DFT results

When MoO3 [P21] is calculated with HSE06+D3 (remark: without LO-TO splitting), the highest optical phonon frequency at Γ is 1048 1/cm. As measured, MoO3 (α, orthorhombic, Pnma) has a highest zone-centre phonon of 995 cm⁻¹ (powder, Raman-active modes only, Raman scattering). We ran r2SCAN on AcBiO2Se [Amm2] (remark: without LO-TO splitting) and found that its highest optical phonon frequency at Γ is 557 1/cm. When MgBe4S5 [Cmc21] is calculated with r2SCAN (remark: without LO-TO splitting), the highest optical phonon frequency at Γ is 596 1/cm. When Ga6S7 [P-3m1] is calculated with r2SCAN (remark: without LO-TO splitting), the highest optical phonon frequency at Γ is 452 1/cm. When silicon sesquioxide [R-3c] is calculated with HSE06 (remark: without LO-TO splitting), the highest optical phonon frequency at Γ is 1173 1/cm. When cinnabar (HgS) [P3221] is calculated with r²SCAN+rVV10 (remark: without LO-TO splitting), the highest optical phonon frequency at Γ is 339 1/cm. When it is measured, the highest zone-centre phonon is 342 cm⁻¹ (Raman and infrared spectroscopy). When Rb2BiCl3F2 [P21/m] is calculated with r²SCAN+rVV10 (remark: without LO-TO splitting), the highest optical phonon frequency at Γ is 401 1/cm. When CaCN2 [R-3m] is calculated with r2SCAN (remark: without LO-TO splitting), the highest optical phonon frequency at Γ is 2070 1/cm. Experimentally, it has a highest zone-centre phonon of 2031 cm⁻¹ (powder, IR absorption). We ran r²SCAN+rVV10 on K2NiF4-type rubidium tetrafluorozincate [I4/mmm] (remark: without LO-TO splitting) and found that its highest optical phonon frequency at Γ is 391 1/cm. When cadmium gallium telluride [I-42m] is calculated with r²SCAN+rVV10 (remark: without LO-TO splitting), the highest optical phonon frequency at Γ is 227 1/cm. Measurements on CdGa2Te4 (I-4) find a highest zone-centre phonon of 234 cm⁻¹ (Raman scattering). When CsBiRe2O9 [P-1] is calculated with r2SCAN (remark: without LO-TO splitting), the highest optical phonon frequency at Γ is 1005 1/cm. We ran r²SCAN+rVV10 on KSbTe2 [Fdd2] (remark: without LO-TO splitting) and found that its highest optical phonon frequency at Γ is 164 1/cm.